How well do first-principles methods describe UFe6Ga6 (Immm)?

Net moment: calculated: r2SCAN 0.885 μB/atom | measured: 0.9462 μB (saturation moment per atom, 5 K, magnetization along the easy a axis)